* GaN: vdW-DF3-opt2 (remark: without LO-TO splitting) highest zone-center phonon 667 cm-1 [experiment: highest zone-centre phonon 692 cm⁻¹ (300 K, inelastic x-ray scattering)]
* gamma-CuBr [F-43m]: rVV10 (remark: without LO-TO splitting) highest zone-center phonon 122 cm-1 [experiment: highest zone-centre phonon 138 cm⁻¹ (single crystal, 80 K, Raman)]
* LiYF₄ [I4₁/a]: revPBE+D3 (remark: without LO-TO splitting) highest zone-center phonon 452 cm-1 [experiment: highest zone-centre phonon 447 cm⁻¹ (Raman)]
* ZnTe [F-43m]: r2SCAN+D4 (remark: without LO-TO splitting) highest zone-center phonon 180 cm-1 [experiment: highest zone-centre phonon 176.8 cm⁻¹ (inelastic neutron scattering at room temperature)]
* zinc-blende AlP: r2SCAN-L (remark: without LO-TO splitting) highest zone-center phonon 437 cm-1 [experiment: zone-centre TO phonon 13.2 THz]
* nantokite (CuCl): HSE06 (remark: without LO-TO splitting) highest zone-center phonon 146 cm-1 [experiment: highest zone-centre phonon 166 cm⁻¹ (4.2 K, inelastic neutron scattering)]
* CuAs2O4 [P42/mbc]: PBE (remark: without LO-TO splitting) highest zone-center phonon 734 cm-1 [experiment: highest zone-centre phonon 810 cm⁻¹ (micro-Raman)]
* cubic BAs: PET-MAD, harmonic, on a structure that the potential relaxed and DFT didn't (remark: without LO-TO splitting) highest zone-center phonon 676 cm-1 [experiment: highest zone-centre phonon 698 cm⁻¹ (zinc blende, single crystal, 294 K, Raman spectroscopy)]
* double perovskite Ba₂MgWO₆: HSE06+D3 (remark: without LO-TO splitting) highest zone-center phonon 855 cm-1 [experiment: highest zone-centre phonon 813 cm⁻¹ (powder, Raman)]
* orthorhombic K₃SbS₄: LAK (remark: without LO-TO splitting) highest zone-center phonon 380 cm-1 [experiment: highest zone-centre phonon 390 cm⁻¹ (powder, Raman)]
* rock-salt CaO [Fm-3m]: vdW-DF-cx (remark: without LO-TO splitting) highest zone-center phonon 281 cm-1 [experiment: highest zone-centre phonon 311 cm⁻¹]
* B1 LiCl: HSE06+D3 (remark: without LO-TO splitting) highest zone-center phonon 224 cm-1 [experiment: LiCl (Fm-3m): highest zone-centre phonon 201 cm⁻¹ (film, far-infrared transmission)]